Simulation summary

## CdNi (Fd3̄m)
r2SCAN meta-GGA results
largest atomic moment: 0.64 μB
magnetisation: 0.18 T
size of the spin polarisation at Fermi level: 23 %
lead of parallel spins over the best other order: 14 meV per magnetic atom

## Ta7B8S8 (P3m1)
r2SCAN meta-GGA results
net magnetic moment: 0.00 μB per atom

## ordered Mg₀.₅Hg₀.₅Au₂O₄ (P2/c), temperature: 300
Boltzmann equation in PET-MAD, on a structure that the potential relaxed and DFT didn't results
mean lattice thermal conductivity at 300 K by the Boltzmann equation in a learned potential: 2.12 W/(m K)
lattice thermal conductivity in its best direction at 300 K by the Boltzmann equation in a learned potential: 2.21 W/(m K)
lattice thermal conductivity in its worst direction at 300 K by the Boltzmann equation in a learned potential: 2.06 W/(m K)
ratio of the best direction's lattice thermal conductivity to the worst's at 300 K by the Boltzmann equation in a learned potential: 1.08
mean lattice thermal conductivity with one isotope of each element at 300 K by the Boltzmann equation in a learned potential: 2.13 W/(m K)
mean width of the phonons, as a share of their frequency, at 300 K by the Boltzmann equation in a learned potential: 3.43 %

## Cu₄Si₅S₈ (I4̄m2)
HSE06 hybrid DFT results
theoretical least direct gap: 3.35 eV
density: 2.55 g/cm³
energy above competing phases: 91 meV/atom

## Al₆Au₅HgMg₁₁LiO₂₄ (P1̄)
an independent-particle absorption spectrum (r2SCAN, shifted to HSE06's gap) results
theoretical height of the onset of absorption above the band gap: 0.30 eV
birefringence at 589 nm: 0.537
refractive index at 589 nm: 2.46

## CoS (P63mc), temperature: 300
r2SCAN meta-GGA results
share of the heat-carrying phonons' scattering that is by four-phonon collisions at 300 K by the Boltzmann equation in r2SCAN: 20.0 %
free path beyond which half of the heat is carried at 300 K by the Boltzmann equation in r2SCAN: 217.4 nm

## ZnBiSb (P41212)
r2SCAN meta-GGA results
shear modulus: 19 GPa
Young's modulus: 50 GPa

## Sr₁₁O₉ (R3̄m)
r2SCAN+rVV10 results
volume: 19.8 Å³ per atom

## rubidium hydride (RbH) (P6₃/mmc)
HSE06 hybrid DFT results
theoretical band gap: 3.77 eV
experimental value: RbH (Fm-3m): optical gap = 4.91 eV (at an unstated temperature, by optical transmission)

## nitrogen trifluoride (NF₃) (R3c), (022̄1) face
r2SCAN+rVV10 results
surface energy: 0.07 J/m²

## KNiIr2S6 (P-31m)
r2SCAN meta-GGA results
formation energy: -0.60 eV per atom

## InYCaSrTe₄ (P2/m)
HSE06 hybrid DFT results
theoretical band gap: 1.21 eV

## HgBa₂Te₃ (Pnma)
r2SCAN meta-GGA results
formation energy: -1.47 eV per atom

## Nb3Sb (Pm-3n), wavelength: 633, thickness: 10
DFT (PBEsol) results
least plasma energy over polarisations: 2.46 eV
ratio of the second-greatest to the greatest of the three principal plasma energies: 1
reflectance at 633 nm: 57 %
plasmonic quality −ε1/ε2 at 633 nm: 0.00
lightness L*: 81
redness a*: -3

## Hg₂Pt₅Ti (P4/mmm)
r2SCAN meta-GGA results
volume: 16.4 Å³ per atom

## LiPtTe (F-43m), spin-orbit: if heavy
the bands' velocities (r2SCAN, with PBEsol's spin-orbit correction) results
plasma energy in r2SCAN, with any correction for spin-orbit coupling: 5.46 eV

## Al₂ZnSiAs₄ (I4̄2m), temperature: 300
HSE06 hybrid DFT results
lattice thermal conductivity in its best direction at 300 K by the Boltzmann equation in HSE06: 30.13 W/(m K)
mean lattice thermal conductivity with one isotope of each element at 300 K by the Boltzmann equation in HSE06: 31.13 W/(m K)
share of the heat-carrying phonons' scattering that is by four-phonon collisions at 300 K by the Boltzmann equation in HSE06: 10.0 %
free path beyond which half of the heat is carried at 300 K by the Boltzmann equation in HSE06: 370.6 nm
lattice thermal conductivity along a at 300 K by the Boltzmann equation in HSE06: 29.98 W/(m K)
lattice thermal conductivity along b at 300 K by the Boltzmann equation in HSE06: 29.98 W/(m K)

## Li3Hf3Ta2Co5Ge5 (R3m), temperature: 600, bands: hse06, doping: 21
Boltzmann transport with scattering in proportion to the density of states (r2SCAN's bands fitted to HSE06's, with spin-orbit coupling) results
Seebeck coefficient with 10²¹ electrons per cm³ at 600 K, with scattering in proportion to the density of states: -147 μV/K
Seebeck coefficient with 10²¹ holes per cm³ at 600 K, with scattering in proportion to the density of states: 110 μV/K

## α-V₃S
r2SCAN meta-GGA results
volume: 12.5 Å³ per atom
experimental value: volume = 12.86 Å³/atom (diffraction)

## scandium monogermanide (ScGe) (Pnma), spin-orbit: if heavy
linear response in r2SCAN results
electron-phonon coupling λ: 0.24

## Cu₄KS₃ (P4/mmm)
phonons alone in PBEsol, at 300 K results
mean free path of electrons at 300 K: 4.7 nm

## Zn₅La₂Si₃ (P4mm), spin-orbit: if heavy
phonons alone in r2SCAN, at 300 K results
phonon-limited resistivity at 300 K in r2SCAN, with any correction for spin-orbit coupling: 30.75 μΩ cm
mean free path of electrons at 300 K in r2SCAN, with any correction for spin-orbit coupling: 12.0 nm

## MoBS₃ (P3̄m1), temperature: 300
Boltzmann equation in r2SCAN+rVV10 results
mean lattice thermal conductivity in r2SCAN with dispersion forces at 300 K: 79.0 W/(m K)
mean width of the phonons, as a share of their frequency, at 300 K by the Boltzmann equation in r2SCAN: 0.23 %
share of the lattice thermal conductivity that is tunnelling between modes at 300 K by the Boltzmann equation in r2SCAN: 0.15 %

## GaGeSiP (R3m)
r2SCAN meta-GGA results
theoretical least direct gap: 1.32 eV